## Cd₂S₃Zn (space group Imm2, orthorhombic)
Boltzmann equation in r²SCAN results
share of the lattice thermal conductivity that is tunnelling between modes at 300 K by the Boltzmann equation in r2SCAN: 0.79 %
ratio of the best direction's lattice thermal conductivity to the worst's at 300 K by the Boltzmann equation in r2SCAN: 1.18
lattice thermal conductivity in its worst direction at 300 K by the Boltzmann equation in r2SCAN: 9.36 W/(m K)
mean width of the phonons, as a share of their frequency, in r2SCAN at 300 K: 1.0 %
mean lattice thermal conductivity at 300 K by the Boltzmann equation in r2SCAN: 10.16 W/(m K)

## In₅O₁₂Y₃ (space group Ia3̄d, cubic)
Boltzmann equation in r²SCAN results
share of the lattice thermal conductivity that is tunnelling between modes at 300 K by the Boltzmann equation in r2SCAN: 38.65 %
ratio of the best direction's lattice thermal conductivity to the worst's at 300 K by the Boltzmann equation in r2SCAN: 1.00
lattice thermal conductivity in its worst direction at 300 K by the Boltzmann equation in r2SCAN: 2.03 W/(m K)
mean width of the phonons, as a share of their frequency, in r2SCAN at 300 K: 4.9 %
mean lattice thermal conductivity in r2SCAN at 300 K: 2.03 W/(m K)

## AlCuGeSe₄ (space group I4̄, tetragonal)
Boltzmann equation in r²SCAN results
share of the lattice thermal conductivity that is tunnelling between modes at 300 K by the Boltzmann equation in r2SCAN: 0.99 %
ratio of the best direction's lattice thermal conductivity to the worst's at 300 K by the Boltzmann equation in r2SCAN: 1.12
lattice thermal conductivity in its worst direction at 300 K by the Boltzmann equation in r2SCAN: 6.70 W/(m K)
mean width of the phonons, as a share of their frequency, at 300 K by the Boltzmann equation in r2SCAN: 1.39 %
mean lattice thermal conductivity at 300 K by the Boltzmann equation in r2SCAN: 6.96 W/(m K)

## famatinite-type AsCu₃Se₄
Boltzmann equation in r²SCAN results
share of the lattice thermal conductivity that is tunnelling between modes at 300 K by the Boltzmann equation in r2SCAN: 3.01 %
mean width of the phonons, as a share of their frequency, at 300 K by the Boltzmann equation in r2SCAN: 3.02 %

## Cu₂GeSTe₂ (space group Cmc2₁, orthorhombic)
Boltzmann equation in r²SCAN results
share of the lattice thermal conductivity that is tunnelling between modes at 300 K by the Boltzmann equation in r2SCAN: 2.44 %
mean width of the phonons, as a share of their frequency, in r2SCAN at 300 K: 2.4 %

## LiAlO2 (space group P41212)
Boltzmann equation in r²SCAN results
share of the lattice thermal conductivity that is tunnelling between modes at 300 K by the Boltzmann equation in r2SCAN: 3.00 %
ratio of the best direction's lattice thermal conductivity to the worst's at 300 K by the Boltzmann equation in r2SCAN: 1.25
lattice thermal conductivity in its worst direction at 300 K by the Boltzmann equation in r2SCAN: 17.24 W/(m K)
mean width of the phonons, as a share of their frequency, at 300 K by the Boltzmann equation in r2SCAN: 1.20 %
mean lattice thermal conductivity in r2SCAN at 300 K: 18.7 W/(m K)
experiment: thermal conductivity = 13.5 W/(m K) (300 K, experimental value quoted from Ortiz et al.)

## Al₂GeMgN₄ (space group I4̄2m, tetragonal)
Boltzmann equation in r²SCAN results
share of the lattice thermal conductivity that is tunnelling between modes at 300 K by the Boltzmann equation in r2SCAN: 0.18 %
ratio of the best direction's lattice thermal conductivity to the worst's at 300 K by the Boltzmann equation in r2SCAN: 1.04
lattice thermal conductivity in its worst direction at 300 K by the Boltzmann equation in r2SCAN: 90.03 W/(m K)
mean width of the phonons, as a share of their frequency, at 300 K by the Boltzmann equation in r2SCAN: 0.25 %
mean lattice thermal conductivity in r2SCAN at 300 K: 92.4 W/(m K)

## ISb₂Te (space group R3̄m, rhombohedral)
Boltzmann equation in r²SCAN+rVV10 results
share of the lattice thermal conductivity that is tunnelling between modes at 300 K by the Boltzmann equation in r2SCAN: 3.21 %
ratio of the best direction's lattice thermal conductivity to the worst's at 300 K by the Boltzmann equation in r2SCAN: 9.55
lattice thermal conductivity in its worst direction at 300 K by the Boltzmann equation in r2SCAN: 0.35 W/(m K)
mean width of the phonons, as a share of their frequency, at 300 K by the Boltzmann equation in r2SCAN: 1.72 %
mean lattice thermal conductivity in r2SCAN with dispersion forces at 300 K: 2.4 W/(m K)

## orthorhombic perovskite calcium zirconium sulfide
Boltzmann equation in r²SCAN+rVV10 results
share of the lattice thermal conductivity that is tunnelling between modes at 300 K by the Boltzmann equation in r2SCAN: 16.34 %
ratio of the best direction's lattice thermal conductivity to the worst's at 300 K by the Boltzmann equation in r2SCAN: 1.11
lattice thermal conductivity in its worst direction at 300 K by the Boltzmann equation in r2SCAN: 2.17 W/(m K)
mean width of the phonons, as a share of their frequency, at 300 K by the Boltzmann equation in r2SCAN: 2.93 %
mean lattice thermal conductivity in r2SCAN with dispersion forces at 300 K: 2.3 W/(m K)

## barium hexatitanate (space group P1̄, triclinic)
Boltzmann equation in r²SCAN results
share of the lattice thermal conductivity that is tunnelling between modes at 300 K by the Boltzmann equation in r2SCAN: 35.97 %
ratio of the best direction's lattice thermal conductivity to the worst's at 300 K by the Boltzmann equation in r2SCAN: 1.19
lattice thermal conductivity in r2SCAN at 300 K in the worst direction: 2.14 W/(m K)
mean width of the phonons, as a share of their frequency, at 300 K by the Boltzmann equation in r2SCAN: 3.75 %
mean lattice thermal conductivity at 300 K by the Boltzmann equation in r2SCAN: 2.33 W/(m K)

## AgCd₂GaS₂Se₂ (space group Cm, monoclinic)
Boltzmann equation in r²SCAN+rVV10 results
share of the lattice thermal conductivity that is tunnelling between modes at 300 K by the Boltzmann equation in r2SCAN: 10.49 %
ratio of the best direction's lattice thermal conductivity to the worst's at 300 K by the Boltzmann equation in r2SCAN: 1.53
lattice thermal conductivity in its worst direction at 300 K by the Boltzmann equation in r2SCAN: 0.78 W/(m K)
mean width of the phonons, as a share of their frequency, at 300 K by the Boltzmann equation in r2SCAN: 4.25 %
mean lattice thermal conductivity at 300 K by the Boltzmann equation in r2SCAN: 0.97 W/(m K)

## rock-salt SrSe (space group Fm-3m)
Boltzmann equation in r²SCAN+rVV10 results
share of the lattice thermal conductivity that is tunnelling between modes at 300 K by the Boltzmann equation in r2SCAN: 0.48 %
ratio of the best direction's lattice thermal conductivity to the worst's at 300 K by the Boltzmann equation in r2SCAN: 1.00
lattice thermal conductivity in its worst direction at 300 K by the Boltzmann equation in r2SCAN: 17.67 W/(m K)
mean width of the phonons, as a share of their frequency, at 300 K by the Boltzmann equation in r2SCAN: 0.66 %
mean lattice thermal conductivity at 300 K by the Boltzmann equation in r2SCAN: 17.67 W/(m K)

## MgGeP2 (space group I-42d)
Boltzmann equation in r²SCAN results
share of the lattice thermal conductivity that is tunnelling between modes at 300 K by the Boltzmann equation in r2SCAN: 1.00 %
ratio of the best direction's lattice thermal conductivity to the worst's at 300 K by the Boltzmann equation in r2SCAN: 1.15
lattice thermal conductivity in its worst direction at 300 K by the Boltzmann equation in r2SCAN: 22.54 W/(m K)
mean width of the phonons, as a share of their frequency, at 300 K by the Boltzmann equation in r2SCAN: 0.70 %
mean lattice thermal conductivity at 300 K by the Boltzmann equation in r2SCAN: 23.64 W/(m K)
mean lattice thermal conductivity in r2SCAN at 300 K in grains of 20 nm: 4.75 W/(m K)

## InPSZn (space group R3m, rhombohedral)
Boltzmann equation in r²SCAN+rVV10 results
share of the lattice thermal conductivity that is tunnelling between modes at 300 K by the Boltzmann equation in r2SCAN: 0.48 %
ratio of the best direction's lattice thermal conductivity to the worst's at 300 K by the Boltzmann equation in r2SCAN: 1.16
lattice thermal conductivity in its worst direction at 300 K by the Boltzmann equation in r2SCAN: 14.68 W/(m K)
mean width of the phonons, as a share of their frequency, at 300 K by the Boltzmann equation in r2SCAN: 1.93 %
mean lattice thermal conductivity at 300 K by the Boltzmann equation in r2SCAN: 15.47 W/(m K)

## As₂CaO₆ (space group P3̄1m, trigonal)
Boltzmann equation in r²SCAN results
share of the lattice thermal conductivity that is tunnelling between modes at 300 K by the Boltzmann equation in r2SCAN: 1.92 %
ratio of the best direction's lattice thermal conductivity to the worst's at 300 K by the Boltzmann equation in r2SCAN: 2.80
lattice thermal conductivity in its worst direction at 300 K by the Boltzmann equation in r2SCAN: 7.75 W/(m K)
mean width of the phonons, as a share of their frequency, at 300 K by the Boltzmann equation in r2SCAN: 0.85 %
mean lattice thermal conductivity in r2SCAN at 300 K: 17.07 W/(m K)

## AlB₂BiO₆ (space group C2, monoclinic)
Boltzmann equation in r²SCAN results
share of the lattice thermal conductivity that is tunnelling between modes at 300 K by the Boltzmann equation in r2SCAN: 12.00 %
ratio of the best direction's lattice thermal conductivity to the worst's at 300 K by the Boltzmann equation in r2SCAN: 3.17
lattice thermal conductivity in its worst direction at 300 K by the Boltzmann equation in r2SCAN: 1.23 W/(m K)
mean width of the phonons, as a share of their frequency, in r2SCAN at 300 K: 5.0 %
mean lattice thermal conductivity at 300 K by the Boltzmann equation in r2SCAN: 2.12 W/(m K)

## AlGeO₃ (space group P3̄1m, trigonal)
Boltzmann equation in r²SCAN results
share of the lattice thermal conductivity that is tunnelling between modes at 300 K by the Boltzmann equation in r2SCAN: 1.26 %
ratio of the best direction's lattice thermal conductivity to the worst's at 300 K by the Boltzmann equation in r2SCAN: 1.53
lattice thermal conductivity in its worst direction at 300 K by the Boltzmann equation in r2SCAN: 33.17 W/(m K)
mean width of the phonons, as a share of their frequency, at 300 K by the Boltzmann equation in r2SCAN: 0.59 %
mean lattice thermal conductivity in r2SCAN at 300 K: 44.8 W/(m K)

## Cu₂MgS₃SiTe (space group Cm, monoclinic)
Boltzmann equation in r²SCAN results
share of the lattice thermal conductivity that is tunnelling between modes at 300 K by the Boltzmann equation in r2SCAN: 3.13 %
ratio of the best direction's lattice thermal conductivity to the worst's at 300 K by the Boltzmann equation in r2SCAN: 1.21
lattice thermal conductivity in its worst direction at 300 K by the Boltzmann equation in r2SCAN: 3.94 W/(m K)
mean width of the phonons, as a share of their frequency, in r2SCAN at 300 K: 3.2 %
mean lattice thermal conductivity at 300 K by the Boltzmann equation in r2SCAN: 4.46 W/(m K)

## chalcopyrite As₂MgSn
Boltzmann equation in r²SCAN+rVV10 results
share of the lattice thermal conductivity that is tunnelling between modes at 300 K by the Boltzmann equation in r2SCAN: 0.94 %
ratio of the best direction's lattice thermal conductivity to the worst's at 300 K by the Boltzmann equation in r2SCAN: 1.04
lattice thermal conductivity in its worst direction at 300 K by the Boltzmann equation in r2SCAN: 12.81 W/(m K)
mean width of the phonons, as a share of their frequency, at 300 K by the Boltzmann equation in r2SCAN: 0.77 %
mean lattice thermal conductivity at 300 K by the Boltzmann equation in r2SCAN: 12.99 W/(m K)

## GdVO4 (space group I41/amd)
Boltzmann equation in r²SCAN results
share of the lattice thermal conductivity that is tunnelling between modes at 300 K by the Boltzmann equation in r2SCAN: 4.35 %
mean width of the phonons, as a share of their frequency, at 300 K by the Boltzmann equation in r2SCAN: 1.96 %

## As₂Ba₂Zn (space group Ibam, orthorhombic)
Boltzmann equation in r²SCAN results
share of the lattice thermal conductivity that is tunnelling between modes at 300 K by the Boltzmann equation in r2SCAN: 8.00 %
ratio of the best direction's lattice thermal conductivity to the worst's at 300 K by the Boltzmann equation in r2SCAN: 1.53
lattice thermal conductivity in its worst direction at 300 K by the Boltzmann equation in r2SCAN: 1.15 W/(m K)
mean width of the phonons, as a share of their frequency, at 300 K by the Boltzmann equation in r2SCAN: 2.60 %
mean lattice thermal conductivity in r2SCAN at 300 K: 1.4 W/(m K)

## SrSc2Te4 (space group Pnma)
Boltzmann equation in r²SCAN results
share of the lattice thermal conductivity that is tunnelling between modes at 300 K by the Boltzmann equation in r2SCAN: 12.29 %
ratio of the lattice thermal conductivity in r2SCAN at 300 K in the best direction to that in the worst: 2.36
lattice thermal conductivity in r2SCAN at 300 K in the worst direction: 1.15 W/(m K)
mean width of the phonons, as a share of their frequency, in r2SCAN at 300 K: 1.7 %
mean lattice thermal conductivity at 300 K by the Boltzmann equation in r2SCAN: 1.76 W/(m K)

## Ge₄S₃Se (space group P1̄, triclinic)
Boltzmann equation in r²SCAN+rVV10 results
share of the lattice thermal conductivity that is tunnelling between modes at 300 K by the Boltzmann equation in r2SCAN: 4.17 %
ratio of the best direction's lattice thermal conductivity to the worst's at 300 K by the Boltzmann equation in r2SCAN: 5.81
lattice thermal conductivity in its worst direction at 300 K by the Boltzmann equation in r2SCAN: 1.30 W/(m K)
mean width of the phonons, as a share of their frequency, at 300 K by the Boltzmann equation in r2SCAN: 1.22 %
mean lattice thermal conductivity at 300 K by the Boltzmann equation in r2SCAN: 4.06 W/(m K)

## In2GeS (space group I-42d)
Boltzmann equation in r²SCAN+rVV10 results
share of the lattice thermal conductivity that is tunnelling between modes at 300 K by the Boltzmann equation in r2SCAN: 1.00 %
ratio of the best direction's lattice thermal conductivity to the worst's at 300 K by the Boltzmann equation in r2SCAN: 1.08
lattice thermal conductivity in its worst direction at 300 K by the Boltzmann equation in r2SCAN: 7.99 W/(m K)
mean width of the phonons, as a share of their frequency, at 300 K by the Boltzmann equation in r2SCAN: 0.90 %
mean lattice thermal conductivity at 300 K by the Boltzmann equation in r2SCAN: 8.41 W/(m K)